Q: What does r²SCAN give for BiAlO3 (R3m)?
A: The electron density-of-states effective mass is 0.70 m0, the electron effective density of states (Nc) at 300 K is 1.5e+19 cm^-3, the ΔE to next CB is 2.99 eV, the hole eff. mass is 1.6 m0, the valence band DOS mass is 1.5 m0 and the 300 K effective density of valence-band states N_V is 4.8e+19 cm^-3.

Task: estimate the r²SCAN+U result for UBrF2 (Cmcm).
Answer: mean Bader basin volume V_Bader of U 19.3 Å^3, mean Bader basin volume V_Bader of Br 33.9 Å^3 and mean Bader basin volume V_Bader of F 13.1 Å^3

Q: What does r²SCAN give for Rh3Ir (Cmmm)?
A: The width of the energy range where the principal components of Re ε differ in sign is 0.00 eV and the average interband contribution to Im(ε) in the 800–2500 nm range is 61.

Q: What does r²SCAN give for Na2NpPuN4 (P2/m)?
A: The electron density-of-states effective mass is 0.87 m0, the electron effective density of states (Nc) at 300 K is 2e+19 cm^-3, the energy separation to the next conduction band of the same spin is 0.08 eV, the spin splitting between the conduction band edges is 0.91 eV, the hole eff. mass is 3.2 m0 and the valence band DOS mass is 2.6 m0.

Task: estimate the r²SCAN result for NaMgGa(SO4)3 (R3c).
Answer: energy spacing of the two uppermost valence bands 0.00 eV

Q: What does r²SCAN+U shifted to the HSE06 gap give for Ni3PoO6 (R3)?
A: The static index of refraction (electronic only) is 2.48, the ε_∞ is 6.17, the refractive index at a wavelength of 589 nm is 2.92, the birefringence Δn at long wavelengths is 0.049, the birefringence (λ = 589 nm) is 0.062 and the direct absorption onset at α = 1 μm⁻¹ is 1.61 eV.

Q: What does r²SCAN + SOC give for EuIF (P4/nmm)?
A: The magnetic polarization J (spin only) is 1.06 T.

Task: estimate the r²SCAN result for CaMnCoGe2 (I-4m2).
Answer: CIE 1976 lightness 74, color coordinate a* -1, b* 3 and C* 3

Task: estimate the r²SCAN shifted to the HSE06 gap + SOC result for Bi14WO24 (P1).
Answer: direct absorption onset at α = 1 μm⁻¹ 3.62 eV, calculated absorption onset relative to the band gap 0.14 eV, direct absorption onset at α = 10 μm⁻¹ 3.90 eV, α at 589 nm (direct transitions only) 0.00 per μm and theoretical maximum power conversion efficiency of a 0.5 μm thick solar cell from direct absorption 0.9 %

Q: What does r²SCAN give for Y2NiGe6 (Amm2)?
A: The imaginary part of the dielectric constant due to interband transitions at 3 eV is 16 and the imaginary part of the dielectric constant due to interband transitions at 5 eV is 10.

Q: What does r²SCAN give for LaMg7 (P-6m2)?
A: The density of states at the Fermi level is 0.67 per eV per atom.

Task: estimate the r²SCAN+rVV10 result for Y3BiSe2 (P-3m1).
Answer: mean Bader basin volume V_Bader of Y 16.6 Å^3, mean Bader basin volume V_Bader of Bi 41.2 Å^3 and mean Bader basin volume V_Bader of Se 32.4 Å^3

Q: What does r²SCAN give for Th2Cd3Sn3 (Pmmm)?
A: The ΔH_f is -0.37 eV/atom.

Task: estimate the r²SCAN+rVV10 result for C6H9N7O3 (P-1).
Answer: mean Bader basin volume V_Bader of C 6.8 Å^3, mean Bader basin volume V_Bader of H 4.4 Å^3, mean Bader basin volume V_Bader of O 16.6 Å^3 and mean Bader basin volume V_Bader of N 13.4 Å^3

Task: estimate the r²SCAN result for Sr2LaRh4Sn3 (P-4m2).
Answer: avg. Bader charge (Sr) 1.41 e, avg. Bader charge (La) 1.23 e, avg. Bader charge (Rh) -1.02 e and avg. Bader charge (Sn) 0.01 e

Task: estimate the r²SCAN+rVV10 result for InIrF6 (C2/m).
Answer: shear modulus 23.1 GPa, E 60.7 GPa, Poisson's coefficient ν 0.31, ρ 6.68 g cm⁻³, bulk modulus B 39.4 GPa and universal anisotropy factor A_U 16

Q: What does r²SCAN give for EuHfP2 (R-3m)?
A: The shortest Hf–P bond length is 2.66 Å and the shortest Eu–P bond length is 2.90 Å.

Task: estimate the r²SCAN result for NbMo7 (P4/mmm).
Answer: density of states at the Fermi level 0.44 per eV per atom

Task: estimate the HSE result for PbCu2O2 (C2/c).
Answer: calculated energy band gap 1.59 eV
In experiments on it, the band gap is 1.7 eV (powder, optical measurement).

Q: What does r²SCAN+U give for CrNpMoO6 (P-31c)?
A: The effective mass of holes in the a–b plane is 3.7 m0 and the m_h* (∥ c) is 2.1 m0.

Q: What does r²SCAN give for Zr4ZnSnC2 (P-6m2)?
A: The carbon electric field gradient (V_zz) is 0.13 ×10²¹ V/m² and the electric field gradient asymmetry η at the carbon nucleus is 0.00.

Q: What does HSE give for Y2BiGaS6 (P2_1/m)?
A: The calculated E_g^dir is 2.85 eV, the calculated band gap with SOC is 2.31 eV and the calculated lowest direct energy gap with spin–orbit effects is 2.33 eV.

Task: estimate the r²SCAN+rVV10 result for Th2GeSe (R-3m).
Answer: thorium 6d occupation number per atom 2.7, occupied Th 6d band center relative to the Fermi level -2.88 eV, thorium 5f occupation number per atom 0.5, occupied Th 5f band center relative to the Fermi level -1.75 eV, germanium 4s occupation number per atom 1.2 and occupied Ge 4s band center relative to the Fermi level -8.32 eV

Task: estimate the r²SCAN+U result for Ni2MnPtO8 (P2/m).
Answer: bulk modulus B 144 GPa